Simulation summary

BEEF-vdW run on Ru1 Ti3 in P4/mmm, tetragonal finished: formation energy = -0.4 eV per atom
LC-ωPBE run on Cl6 In1 Sc1 Tl2 in R3, rhombohedral, +1.5% uniaxial strain along [1-100] finished: theoretical smallest direct gap = 8.560 eV
optB88-vdW run on N2 Ni1 Pb2 in Fmmm, orthorhombic finished: magnetic moment = 0.0 μB per atom
r2SCAN run on AgCuZn2 in Pmmn, on the lattice of PdCuZn2 finished: phonon-limited resistivity at 300 K = 4 μΩ cm
AFQMC run on InHF2 in C2/m finished: cohesive energy = 3.337 eV/atom
PBEsol run on C1 Ge3 Si2 Sn2 in Amm2, orthorhombic, -1.5% uniaxial strain along [001] (remark: doubtful: the k-mesh, or the interpolation on it, may be too coarse) finished: density of states within about 0.2 eV of the Fermi level = 0.158 states/eV per atom
PBEsol run on ordered Mg₀.₂₅Cd₀.₇₅Te in Pmm2, orthorhombic finished: formation energy = -0.5 eV per atom
MACE-MPA-0 (machine-learned potential) run on Cu1 Ge3 La3 in Imm2, orthorhombic, -2% biaxial strain in the (001) plane finished: energy relative to the unstrained cell = 7.611 meV/atom, mean in-plane stress, positive in tension = -2.495 GPa
HSE06 run on ordered HgS₀.₅Se₀.₅ in Pmn2₁, orthorhombic, on the lattice of Cd2SSe finished: theoretical band gap = 0.0 eV
optB88-vdW run on La4 Se3 Sn1 in I4/mmm, tetragonal, +1.6% uniaxial strain along [100] finished: density of states within about 0.2 eV of the Fermi level = 0.500 states/eV per atom
r2SCAN+rVV10 run on Bi1 Li2 O6 Ta1 in R3, rhombohedral finished: theoretical band gap = 2.2 eV
HSE06+D3(BJ) run on Bi1 S1 Sb1 Te2 in P2/m, monoclinic finished: formation energy = -0.3 eV per atom
PBEsol run on ScAlN2 in P4/mmm, +3.6% biaxial strain in the (001) plane, other dimensions held finished: energy relative to the unstrained cell = 38.36 meV/atom, mean in-plane stress, positive in tension = 15.76 GPa
r2SCAN0 run on In2 Nb1 O8 V1 in P2, monoclinic finished: theoretical band gap = 4.5 eV
rev-vdW-DF2 run on Ag2 S2 Si1 Te2 Zn1 in Fmm2, orthorhombic finished: density of states within about 0.4 eV of the Fermi level = 0.103 states/eV per atom
AM05 run on O4 Si1 Zn2 in I4̄2m, tetragonal finished: elastic constant C13 = 91.26 GPa, elastic constant C33 = 109.6 GPa, elastic constant C44 = 53.04 GPa, Poisson's ratio (Hill average) = 0.340, longitudinal speed of sound in a polycrystal = 6.009 km/s, transverse speed of sound in a polycrystal = 2.956 km/s
WC run on chalcopyrite LiInTe₂ in I4̄2d, tetragonal finished: theoretical band gap = 1.4 eV; vs measured: band gap 1.46 eV (chalcopyrite)
r2SCAN+D3(BJ)-ATM run on Ca3GeO5 in P-43m finished: theoretical smallest direct gap = 3.254 eV
MACE-MPA-0 (machine-learned potential) run on TaIrPtNi in Pmmm finished: lowest optical phonon at the zone centre (negative if imaginary) = 104.3 cm⁻¹
r2SCAN+rVV10 run on ordered WS₀.₅Te₁.₅ in Cm, monoclinic finished: theoretical band gap = 0.5 eV
PBEsol run on Ti2Ni3 in C2/m, on the lattice of Ti2Pt3 (remark: without LO-TO splitting) finished: highest zone-center phonon = 204 cm⁻¹
HSE06 run on In1 O4 W1 in P2₁/c, monoclinic finished: elastic Debye temperature = 444.8 K
vdW-DF3-opt2 run on Au1 Br1 Ca2 O2 in R3̄m, rhombohedral, -4.5% biaxial strain in the (0001) plane finished: energy relative to the unstrained cell = 33.27 meV/atom, mean in-plane stress, positive in tension = -6.226 GPa
RPA@r2SCAN run on Cu1 Pt1 Rh2 in Cmmm, orthorhombic finished: formation energy = 0.0 eV per atom
r2SCAN run on Ni2 W1 in Cmcm, orthorhombic finished: lattice constant a = 7.692 Å, lattice constant b = 4.477 Å, lattice constant c = 4.213 Å, density = 13.79 g/cm³, mean distance to the nearest neighbour = 2.519 Å
PET-OMAD-S (machine-learned potential) run on Mg1 Te1 in R3m, rhombohedral finished: volume = 33 Å³ per atom; vs measured: Mg1 Te1 (P63mc): volume 33.00 Å³/atom (diffraction)
SCAN run on YVO4 in P4/nbm (remark: doubtful: it includes the strain energy of another functional's geometry) finished: energy relative to the I41/amd structure = 70.71 meV/atom
PBEsol run on Ruddlesden-Popper Ba₂SnO₄, +1% uniaxial strain along [110] finished: lowest optical phonon at the zone centre (negative if imaginary) = 82.58 cm⁻¹, mean electronic relative permittivity = 4.402, long-wavelength refractive index (mean over directions) = 2.098
HSEsol+SOC run on Mo1 Pt2 in Immm, orthorhombic finished: density of states within about 0.2 eV of the Fermi level = 0.475 states/eV per atom, mean Fermi velocity = 6.297 10⁵ m/s
PBEsol run on Nb1 Sn1 Zr1 in I4/mmm, tetragonal finished: volume = 21 Å³ per atom
r2SCAN run on Pt2AgIn in P4/mmm finished: volume = 17 Å³ per atom
PET-MAD-S 1.6 (machine-learned potential) run on Cd1 P4 in P2₁/c, monoclinic finished: mean lattice thermal conductivity at 300 K = 0.924 W/(m K), mean lattice thermal conductivity at 300 K with a single isotope of each element = 0.926 W/(m K)